Calculated properties

With HSE06, we obtain for Li2O (Pnma) (-0.8% uniaxial strain along [100]) a volume of 8 Å³/atom. In experiments on unstrained Li2O (Fm-3m), the volume is 8.23 Å³/atom (diffraction).
Calculations on ZnWN2 (No. 194) (-0.75% (10-10) biaxial strain) with PBEsol yield a volume of 10 Å³/atom.